Computed values

Formula, Symmetry, Method, ∂E_g/∂p [meV/GPa], Computed band-gap deformation potential dE_g/d ln V [eV], Computed volume deformation potential of the minimum direct band gap [eV], B [GPa], expt.
cotunnite-type BaBr2, -, r2SCAN+rVV10, -77.6, 2.38, 2.38, 30.6, bulk modulus 38.6 GPa
hexagonal BiPO4, P3121, r2SCAN, 14.1, -0.89, -1.77, 63.0, "BiPO4 (monazite-type monoclinic (phase II), P21/c): bulk modulus 101 GPa (300 K, high-pressure powder XRD)"